Crystal	Symmetry	System	Method	Remark	Result	experiment
Rh₃Zn	P6₃/mmc	at the lattice parameters of Cu₃Zn	DFT-r2SCAN	-	nearest-neighbor distance averaged over all atoms 2.544 Å; mean distance between the rhodium site and the 12 closest atoms 2.564 Å	-
LiCa₂NSe	P4/mmm	-	r2SCAN+D3(BJ)-ATM	doubtful	ε_∞ (isotropic average) 5.822; static refractive index n(0) averaged over directions 2.413	-
Cu₃SbS₄	P4̄3m	ε_[111] = -1.2%, uniaxial	DFT-PBEsol	without LO-TO splitting	ω_max(Γ) 314 cm-1	Cu3SbS4 (I-42m): highest zone-centre phonon = 340 cm⁻¹ (nanostructure, micro-Raman)
Cu2InGaSe4	I-4	-	DFT-PBEsol	-	softest optical mode frequency at q = 0 (negative if unstable) 48.83 cm-1; ε_∞ (isotropic average) 8.098; static refractive index n(0) averaged over directions 2.846	-
MgAuIn	F4̄3m	-	DFT-HSE06	-	V/N 23 Å3/atom	-
Cs2KRbCa4Sb4	I4mm	-	DFT-HSE06	-	calculated bandgap energy 2.1 eV	-
Na2Mg2Si2O7	P-31m	-	PBE0	-	calculated bandgap energy 6.6 eV	-
CuSnO3	Pnma	-	DFT-PBEsol	-	density of electronic states g(E) within roughly 0.4 eV on either side of the Fermi level 0.527 states/eV per atom; spin polarization near E_F -68.91 %; highest spin moment of any atom 0.597 Bohr magnetons	-
Sr2CdTeO6	Fm-3m	-	mBEEF	-	reciprocal of the direction-averaged inverse hole effective mass 1.389 m_e	-
ordered Hf₀.₅Zr₀.₅Ga	Amm2	-	DFT-PBEsol	-	V/N 18 Å3/atom	-
NbRuAs	F-43m	on the lattice of NbRuSb	DFT-PBEsol	-	softest optical mode frequency at q = 0 (negative if unstable) 156.7 cm-1; ε_∞ (isotropic average) 23.88; static refractive index n(0) averaged over directions 4.886; double refraction (n_e − n_o) 0.000	-
Nb₅Mo₃C₄	Cm	-	DFT-HSE06	-	V/N 13 Å3/atom	-
Ni2In-type CaH2	P63/mmc	started as Cmcm	SCAN+rVV10	-	V/N 11 Å3/atom	CaH2 (Pnma): volume = 11.98 Å³/atom (diffraction)
BeCd2HgTe4	I-42m	-	GAM	-	calculated bandgap energy 0.5 eV	-
RbKAgAs	P2₁/m	-	DFT-PBEsol	-	V/N 30 Å3/atom	-
ordered Mg₀.₅Zn₀.₂₅Cd₀.₂₅Se	Cm	under biaxial strain of +3% in the (010) plane, other dimensions fixed	DFT (LDA)	-	calculated bandgap energy 1.1 eV	-